## La2TeI2 in R-3m
DFT (r2SCAN) results
planar-surface αs: 64 %
LSPR quality factor −ε′/ε″ (λ = 633 nm): 0.06
R(633 nm): 29 %
reflectivity difference ΔR between polarisations at λ = 633 nm: 6 points
Ep,mid/Ep,max of the three principal plasma energies: 1

## Ge₂TeI₂ in R-3m, #166
r2SCAN+rVV10 results
total magnetic moment per atom: 0.00 μ_B/atom

## CdAgY₂ in P4/mmm, #123
DFT (r2SCAN) results
total magnetic moment per atom: 0.00 μ_B/atom

## PtBaRa in R3m, #160
anisotropic Eliashberg theory in r2SCAN results
Tc (anisotropic Eliashberg, r2SCAN): 0.0 K

## CsAuO₂H₂ in C2, #5
hybrid DFT (HSE06) results
calculated Eg (direct): 4.74 eV
calculated Eg (with SOC): 4.24 eV

## zinc chromate in Cmcm, #63
the Bethe-Salpeter equation (on r2SCAN's bands) results
Bethe-Salpeter binding energy Eb of the first singlet exciton: 0.856 eV
first bright exciton energy above S1: 219 meV
offset above S1 of the lowest singlet exciton that is not optically dark: 0.000 meV
total oscillator strength of the first bright excitonic transition: 0.50 per nm³
oscillator strength of the first bright exciton along its strongest polarization direction: 1.5 per nm³
singlet–triplet exchange splitting of the lowest exciton: 427.2 meV

## Mo₄Ta in I4/mmm, #139
DFT (r2SCAN) results
planar-surface αs: 35 %
LSPR quality factor −ε′/ε″ (λ = 633 nm): 0.05
R(633 nm): 61 %
light transmittance τv of a layer of thickness 10 nm under daylight illumination: 14 %
reflectivity difference ΔR between polarisations at λ = 633 nm: 1 points
Ep,mid/Ep,max of the three principal plasma energies: 1

## LaNbO4 in I41/a
DFT (r2SCAN) results
highest Γ-point phonon frequency without LO–TO splitting: 807 1/cm
frequency of the most intense Raman mode in the 120–400 cm⁻¹ range: 305 1/cm
Raman efficiency of the most intense line between 120 and 400 cm⁻¹: 257.5 10⁻⁹ per cm and steradian
combined scattering efficiency of all Raman peaks from 120 to 400 cm⁻¹ (longitudinal optical phonons omitted): 738.9 10⁻⁹ per cm and steradian
Raman area ratio A_peak/A_total (strongest peak within 120–400 cm⁻¹ over full spectrum): 21 %
expt.: LaNbO4 (monoclinic fergusonite, C2/c): highest zone-centre phonon = 803.4 cm⁻¹ (powder, 300 K, Raman spectroscopy)

## MoNbZr₂C₄ in P-6m2, #187
DFT (PBEsol) results
electron-phonon-coupling-weighted log-average phonon energy: 36.5 meV
clean-limit London penetration depth: 94 nm
intrinsic coherence length ξ0: 22 nm
superconducting gap anisotropy on the Fermi surface: 50 %
λ⟨ω²⟩: 1661 meV²

## Ga₂Rh₃Ac in P6/mmm, #191
r2SCAN+rVV10 results
maximum plasma frequency over all directions: 8.01 eV
range of the plasma energy ħω_p over all directions (highest minus lowest): 4.51 eV

## BeRb₂Se₂ in Ibam, #72
r2SCAN+rVV10 results
formation energy: -1.23 eV/atom

## Pt₂KAs₂ in C2/m, #12
r2SCAN+rVV10, for the best-conducting or the mean polarisation results
remark: above a zero of ε1 at 1.58 eV that is too damped to count
lowest plasmon energy (best-conducting or mean polarization): 13.84 eV

## Al₆Pt₃Li₂ in P-3m1, #164
DFT (PBEsol) results
formation energy: -0.85 eV/atom

## Rh₃Ru₃Ge₈ in C2, #5
DFT-LDA results
mean atomic volume: 15.2 A^3/atom

## Zn₅Sr in P6/mmm, #191
phonons alone in r2SCAN, at 300 K results
electron MFP at 300 K from r²SCAN: 8.9 nm

## Pb₂CdPd₅Mg₂ in R3m, #160
a learned potential, Reuss's bound at 300 K, on a structure that the potential relaxed and DFT didn't results
MLIP-predicted bulk modulus (Reuss average) at 300 K: 110.2 GPa

## Sr₃AsP in R-3, #148
optB88-vdW results
formation energy: -1.18 eV/atom

## CdLi₂GeO₄ in I-4, #82
r2SCAN, averaged at 300 K results
direction-averaged hole mass: 2.95 m₀

## BaHgIn2P2 in R-3m
DFT (r2SCAN) results
calculated band gap Eg: 0.25 eV

## Cu4SI2 in C2
r2SCAN+D4 results
calculated density: 5.86 g/cm^3

## CdNa₄As₂ in R-3m, #166
r2SCAN+rVV10 results
mean atomic volume: 27.8 A^3/atom

## AlGeTe₃ in P-1, #2
r2SCAN+D4 results
smallest energy separation to the next band among states near the valence band maximum: 0.03 eV
hole effective mass in the lightest direction: 0.47 m₀
effective hole mass mh* along the direction of largest mass: 2.58 m₀
energy separation between the highest and second-highest valence bands at the VBM k-point: 0.61 eV

## aluminium tantalate in I4₁md, #109, temperature: 300, grain: 20
Boltzmann equation in PET-MAD, on a structure that the potential relaxed and DFT didn't results
average lattice thermal conductivity at 300 K from the Boltzmann transport equation with a machine-learned potential: 10.51 W m-1 K-1
lattice thermal conductivity (LTC) along the highest-LTC direction, MLFF-based BTE, 300 K: 13.26 W m-1 K-1
min. principal κL (300 K, BTE, MLIP): 9.14 W m-1 K-1
κph anisotropy ratio (max/min, 300 K, MLFF + BTE): 1.45
κL,avg (300 K, isotopically pure, BTE, MLIP): 10.52 W m-1 K-1
average phonon broadening relative to mode frequency at 300 K from the BTE with a machine-learning force field: 1.9 %
expt.: AlTaO4 (C2/m): thermal conductivity = 3.9 W/(m K) (polycrystal, 94.5% dense, 298 K, laser flash with DSC heat capacity)

## CdBi₃O₅I in P2₁, #4
r2SCAN, of the electrons alone, at long wavelengths results
birefringence: 0.094
refr. index: 2.327

## forsterite (magnesium orthosilicate)
the Bethe-Salpeter equation (on r2SCAN's bands, from G0W0's gap) results
calculated optical gap (first bright exciton, based on the G₀W₀ band gap): 8.14 eV

## LaBa₄SbTe₄ in I4/mmm, #139
hybrid DFT (HSE06) results
calculated band gap Eg: 0.71 eV

## AlZnRbP₂ in P6₃mc, #186
DFT (r2SCAN) results
formation energy: -0.64 eV/atom

## SrS₄O₁₃ in P1, #1, no spin
r2SCAN+rVV10 results
calculated density: 2.68 g/cm^3
E_coh per atom: 4.46 eV/atom

## CaLa3ON3 in R3m
r2SCAN+rVV10 results
mean atomic volume: 17.5 A^3/atom

## CsMg4Ga4 in P4/mmm
a learned potential, which relaxed it where DFT didn't results
volume from machine-learning force field relaxation without DFT refinement: 24.33 A^3/atom
ML-potential formation energy at its own relaxed geometry: -0.033 eV/atom
MLIP E_hull (MLIP-relaxed structure): 119 meV/atom

## AlHg₂NaBr₆ in P1, #1
r2SCAN+rVV10 results
highest Γ-point phonon frequency without LO–TO splitting: 406 1/cm
frequency of the most intense Raman mode in the 120–400 cm⁻¹ range: 127 1/cm
Raman efficiency of the most intense line between 120 and 400 cm⁻¹: 1045.2 10⁻⁹ per cm and steradian
combined scattering efficiency of all Raman peaks from 120 to 400 cm⁻¹ (longitudinal optical phonons omitted): 1393.3 10⁻⁹ per cm and steradian
Raman area ratio A_peak/A_total (strongest peak within 120–400 cm⁻¹ over full spectrum): 55 %

## Ho7In in Fm-3m
DFT (r2SCAN) results
remark: 4f moments left out
total magnetic moment per atom: 0.00 μ_B/atom